β-silicon nitride by LDA (remark: doubtful: it includes the strain energy of another functional's geometry) → enthalpy of formation -1.46 eV per atom [measured: formation enthalpy -828 kJ/mol (powder, 298.15 K, fluorine combustion calorimetry)]
Lu5Sc3Te (space group No. 189) by SevenNet-0 (machine-learned potential) → V/N 27.0 A^3/atom
ordered In0.75Ga0.25Te0.25Se0.75 (space group No. 156), Ge-on-Ga substitution (Ge_Ga) (site 2 of 2), doped with 25% germanium by revPBE → calculated occupied-unoccupied gap 0.000 eV
ordered TiCl1.5I1.5 (space group No. 6) by r²SCAN (remark: doubtful: the gap is so narrow that the bands may be crossed or inverted) → calculated E_gap 0.12 eV
Zr2VN3 (space group No. 164) by WC (remark: doubtful) → D(E) averaged from about 0.4 eV below to about 0.4 eV above E_F 0.536 states/eV per atom
PbSb2O6-type strontium metaantimonate (space group No. 162) by HSE06 → calculated minimum direct band gap 4.567 eV
TaWN2 (space group No. 156), (11-20) surface plane, film 7.5 angstroms in thickness by LDA → electron work function 4.18 eV
ordered Mg0.5Zn0.5O (space group No. 65) by r²SCAN → calculated E_gap 2.58 eV [measured: Mg0.5Zn0.5O (alloy): band gap 4.5 eV (film, metastable solid solution)]
Pd (space group Fm-3m) by PBEsol (remark: doubtful) → D(E) averaged from about 0.4 eV below to about 0.4 eV above E_F 1.625 states/eV per atom
r-boron nitride, free-standing 2D crystal, 3-layer by LDA → calculated E_gap 4.05 eV [measured: BN (R3m): optical gap 6.15 eV (film, 1 layer, 4 K, deep-UV reflectance contrast)]
ordered W0.5Mo0.5 (space group No. 65) by SevenNet-0 (machine-learned potential) → V/N 16.1 A^3/atom
SrTiGeO5 (space group No. 14), vanadium-on-Ge substitution, sublattice concentration 1/4 by HSE06 → calculated largest E_g near the Fermi energy 2.534 eV, calculated occupied-unoccupied gap 1.802 eV, net spin magnetic moment per cell 1 μ_B, largest on-site spin moment 0.683 μ_B
WSeTe (space group P63mc) by LDA (remark: doubtful: it includes the strain energy of another functional's geometry) → enthalpy of formation -0.28 eV per atom
WGeSi (space group No. 107), (100) surface plane, film 8.1 angstroms in thickness by PET-OMat-S (machine-learned potential) → E_surf 2.16 J/m2
NbWMo2S8 (space group No. 25), Bi-on-S substitution (Bi_S) (next to 1 Mo and 2 Nb), sublattice concentration 1/16 by vdW-DF-C09 → D(E) averaged from about 0.4 eV below to about 0.4 eV above E_F 0.247 states/eV per atom
Nb2WMo2 (space group No. 166) by optB86b-vdW (remark: doubtful: it includes the strain energy of another functional's geometry) → enthalpy of formation -0.07 eV per atom
WCrS2Se2 (space group P3m1), neutral Cr-on-W antisite, 24-atom cell, from the pure elements by r2SCAN+rVV10 (remark: doubtful: it includes the strain energy of another functional's geometry) → energy of formation 0.67 eV
ordered CuIn0.25Ga0.25Al0.5O2 (space group No. 10) by HSE06 → calculated E_gap 2.52 eV
silicon carbide (space group No. 8), N-on-C substitution (N_C) (next to 2 C and 2 Si), sublattice concentration 1/15 by LAK → D(E) averaged from about 0.4 eV below to about 0.4 eV above E_F 0.139 states/eV per atom
MgGeNSb (space group No. 156), neutral missing Ge atom (v_Ge), 36-atom supercell, elemental reference states by PBEsol → energy of formation 1.70 eV
α-quartz SiO2 (space group P3121), (0001) surface, 9.1 Å film by r²SCAN → valence band maximum below the vacuum level 8.70 eV [measured: SiO2 (amorphous): ionisation energy 9.4 eV]
MoSSe (space group P-6m2), Sb substituting for Se, 1 in 8 by PBE (remark: doubtful) → net spin magnetic moment per cell 0.205 μ_B, largest on-site spin moment 0.024 μ_B
CoAl6 (space group No. 12) by PBE → smallest interatomic separation 2.667 Å
NaHgAs (space group No. 129) by r²SCAN → V/N 24.0 A^3/atom